Calculated properties

Compound, Space group, System, Theory, Remark, Static εr, experimental value
ordered MgTe0.5S0.25Se0.25, Pmm2, -, PBEsol, -, 7.7, -
rhombohedral double perovskite BiBa2SbO6, -, at 2 gigapascals, r2SCAN, -, 28.0, -
MgS, R3m, -, r2SCAN, -, 6.3, "MgS (rock salt, Fm-3m): static permittivity = 11"
ordered In0.2Al0.8Sb, I-4m2, (001) in-plane biaxial strain of -2.4%, PBEsol, doubtful, 14.1, -
SnCs2TeO6, R3, -, r2SCAN, -, 7.1, -
YLiOSe, R3m, -, LDA, -, 14.4, -
Be2CdSe3, Cc, -, PBEsol, -, 9.4, -
Ge3Se4O2, P1, +2.4% biaxial strain in the (010) plane, r2SCAN, -, 10.3, -
M'-LuTaO4, P2/c, -, r2SCAN, -, 18.0, "static permittivity = 16.2 (M'-type fergusonite, P2/a, ceramic, 300 K, infrared reflectivity fit)"
ZrNa2O3, C2/c, -, r²SCAN+D3(BJ), -, 7.2, -
MgO, P42/mnm, -, r²SCAN+D3(BJ)-ATM, -, 5.4, MgO (Fm-3m): static permittivity = 9.8 (at 10 GHz)
ordered AlP0.75As0.25, Pmm2, -, PBEsol, -, 10.8, -
LuZnPO, R-3m, on the lattice of LaZnPO, PBEsol, doubtful, 32.3, -
AlLiSe2, I-42d, -, PBEsol, -, 7.5, -
wurtzite-derived Zn2PN3, -, "+2% uniaxial deformation along [100], cell otherwise fixed", PBEsol, -, 11.4, -
SnCaKRbO4, P2/m, -, PBEsol, -, 11.7, -
Sc2SeS2, Fdd2, -, r2SCAN, doubtful, 20.4, -
ordered Ba0.5Sr0.5CaOTe, P3m1, (0001) in-plane biaxial strain of +2.4%, r²SCAN+D4, -, 14.3, -
MgRbP, P4/nmm, -, PBEsol, -, 11.2, -
Ca5SSe4, Immm, -, PBEsol, -, 12.1, -
wolframite-type NbScO4, -, "+2% uniaxial deformation along [001], cell otherwise fixed", r2SCAN, -, 27.9, -
Sr5BaO6, P-62m, -, r2SCAN, -, 15.0, -
Sb2GeO5, Cmc21, -, r2SCAN, -, 24.6, -
Ag3TaSSe3, R3m, -, r²SCAN+D3(BJ)-ATM, -, 5.4, -